Crystal & Symmetry & System & experiment & Functional & Remark & Result \\
\hline
Al11NiTa4 & C222 & +2% biaxial strain in the (001) plane & - & DFT-LDA & - & lattice parameter a 5.428 angstrom; b 8.653 angstrom; unit cell dimension c 10.60 angstrom; calculated density 7.202 g cm⁻³; avg. NN distance rNN 2.617 angstrom; shortest Al nearest-neighbour distance 2.519 angstrom \\
Hf2NiPtSn2 & R3m & - & - & mBJ & - & hole effective mass (harmonic mean over directions) 0.485 m₀ \\
Cu2La & P6/mmm & - & - & DFT (PBEsol) & - & DOS within ~0.2 eV of EF 0.613 states/eV per atom; mean Fermi speed 5.371 10⁵ m/s \\
Cd6S5Se & P-4m2 & - & - & PBE+D3(BJ) & - & C13 51.97 GPa; C33 67.95 GPa; C44 22.85 GPa; ν (Hill average) 0.378; longitudinal acoustic velocity (polycrystalline average) 3.995 km s⁻¹; S-wave velocity of the polycrystalline material 1.770 km s⁻¹ \\
Cd2MgS2Se & Imm2 & - & - & DFT (PBEsol) & - & calculated density 4.319 g cm⁻³; avg. NN distance rNN 2.489 angstrom; lattice parameter a 4.153 angstrom; b 12.41 angstrom; unit cell dimension c 5.850 angstrom; ⟨dNN⟩ (Mg site, 4-fold coordination) 2.499 angstrom \\
O2PbSeZr & P4/mmm & - & - & DFT (PBE) & - & lowest zone-center optical phonon frequency (negative if imaginary) -124.5 1/cm \\
GeLi2O6Te & R3 & -1.5% biaxial strain in the (11-20) plane & unstrained GeLi2O6Te (R3): a = 4.996, c = 14.335 Å (single crystal, 273 K, single-crystal X-ray diffraction) & DFT (PBE) & - & unit cell dimension c 13.04 angstrom; calculated density 5.377 g cm⁻³; avg. NN distance rNN 1.913 angstrom; shortest Ge nearest-neighbour distance 1.872 angstrom; first-shell Ge bond distance (max.) 1.979 angstrom; strain component in the direction normal to (11-20) 0.823 % \\
Co2P2Sr & I4/mmm & +0.8% uniaxial strain along [001] & - & DFT (PBEsol) & - & calculated E_gap 0.00 eV \\
LaSi2TaO8 & I-4 & - & - & MACE-MPA-0 (machine-learned potential) & - & V/N 11.0 Å³ per atom \\
AsGa4P3 & P-4m2 & - & - & SevenNet-l3i5 (machine-learned potential) & - & V/N 21.5 Å³ per atom \\
Nb3W & P4/mmm & +0.8% biaxial strain in the (100) plane & - & r2SCAN meta-GGA & - & V/N 17.4 Å³ per atom \\
GeSi3 & P3m1 & - & Si0.75Ge0.25 (diamond-type random alloy, Fd-3m): highest zone-centre phonon 502 cm⁻¹ (film, 300 K, Raman scattering) & DFT (PBEsol) & without LO-TO splitting & highest-frequency Γ mode without LO–TO splitting 490 1/cm \\